Computed values

Crystal & Symmetry & experiment & Theory & Lattice constant a [Å] & Lattice parameter b [Å] & Lattice parameter c [Å] & Unit cell parameter beta [degrees] \\
\hline
aluminum bromide (AlBr3) & P2_1/c, monoclinic & - & BEEF-vdW & 7.951 & 7.297 & 10.697 & 97.62 \\
AuCl3 & P21/c & a = 6.57, b = 11.04, c = 6.44 Å (X-ray cell quoted from Acta Cryst. 11, on the paper's own axes) & r2SCAN+D3 & 6.493 & 10.987 & 6.370 & 112.90 \\